Simulation summary

According to PBE+U, CsRb2V2F9 (space group P63/mmc) has a cell volume per atom of 18.6 Å^3/atom.

At the PBEsol level, W₂MoO₉ (space group #65) (strained +2.25% in shear between [010] and [100]) (remark: doubtful: the gap is so narrow that the bands may be inverted) shows a hole effective mass (harmonic mean over directions) of 1.840 mₑ.

At the PET-OMat-S (machine-learned potential) level, Pd₆Ge₂Si (space group #174) shows a cell volume per atom of 15.1 Å^3/atom.

According to MACE-MPA-0 (machine-learned potential), LaCN (space group #12) has a min. optical phonon freq. at Γ (imag. as negative) of -148.8 cm^-1.

At the PBEsol level, Mg₄Zn₃O₇ (space group #12) (C2/m ordering, 43% unlike pairs) shows a cell volume per atom of 9.5 Å^3/atom.

At the LDA level, ordered GeS₀.₂₅Te₀.₇₅ (space group #6) (+4.5% (010) biaxial strain) (remark: doubtful) shows an E(ε) − E(0) of 22.29 meV/atom.

According to PBE, delta′-NbN has a min. optical phonon freq. at Γ (imag. as negative) of 193.5 cm^-1.

At the PBEsol level, ScInSiGeO₇ (space group #1) (+1.2% (001) biaxial strain) shows a longest In–neighbour distance in the first coordination sphere of 2.327 angstrom and an out-of-plane strain ε⊥ for the (001) orientation of -1.175 %.

According to r²SCAN+D4, trigonal Se (space group #154) (-1.6% (101̄0) biaxial strain) has an E(ε) − E(0) of 2.005 meV/atom and a ⟨σ∥⟩ (tension positive) of -0.709 GPa.

At the PBEsol level, ordered Mg₁.₅Zn₁.₅Ga₂N₄ (space group #5) shows a calculated band gap of 1.06 eV.

According to WC, anti-CdCl2-type Cs₂O (-3.6% (0001) biaxial strain) has a me* of 0.36 mₑ.

According to rigid-ion Morse (force field), TiSi2O6 (space group C222) (C222 order with 67% unlike pairs) has a cell volume per atom of 15.5 Å^3/atom.

At the PBEsol level, CdHg2Te3 (space group C2) (+0.75% uniaxial strain along [100]) shows a longest Cd–neighbour distance in the first coordination sphere of 2.917 angstrom and an average lateral strain of -0.222 %.

At the MACE-MPA-0 (machine-learned potential) level, ZrGeSi₂O₈ (space group #6) (remark: without LO-TO splitting) shows an ω_max(Γ) of 856 cm^-1.

According to PBEsol, Co₂PtSi₆ (space group #71) has an electronic DOS in a window of about ±0.2 eV centered on the Fermi energy of 0.278 states/eV per atom.

At the PBE level, RhCuAl₄ (space group #97) (-2% [001] uniaxial strain) (remark: doubtful: the k-mesh, or the interpolation on it, may be too coarse) shows an electronic DOS in a window of about ±0.2 eV centered on the Fermi energy of 0.352 states/eV per atom.

According to PBEsol, matlockite-type BaFCl (space group P4/nmm) has a cell volume per atom of 22.8 Å^3/atom. When it is measured, the volume is 23.56 Å³/atom (diffraction).

According to PBEsol, K₂SeBr₆ (space group #225) (under biaxial strain of +2.25% in the (001) plane, other dimensions fixed) has an E(ε) − E(0) of 2.688 meV/atom and a ⟨σ∥⟩ (tension positive) of 0.636 GPa.

According to LDA, an isolated sheet of SnBiSbTe₄ (uniaxial ΔL/L0 = +3% along the in-plane direction orthogonal to a shortest lattice vector) has a calculated band gap of 0.45 eV.

According to r2SCAN, L12 NbZn3 (space group Pm-3m) (remark: doubtful: it includes the strain energy of another functional's geometry) has a formation energy per atom of -0.19 eV per atom.

According to r²SCAN+D3(BJ), AlB₅N₆ (space group #38) (remark: doubtful: it includes the strain energy of another functional's geometry) has a formation energy per atom of -1.17 eV per atom.

At the PBEsol level, LaGe3 (space group Pm-3m) (remark: doubtful) shows a Fermi-surface average of vF of 6.050 10⁵ m/s.

At the PBE+D3(BJ) level, BaGeAs₂ (space group #156) shows a Fermi-surface average of vF of 2.255 10⁵ m/s.

At the RPBE level, AuSn₂Sb₂ (space group #41) (remark: doubtful) shows an electronic DOS in a window of about ±0.2 eV centered on the Fermi energy of 0.491 states/eV per atom.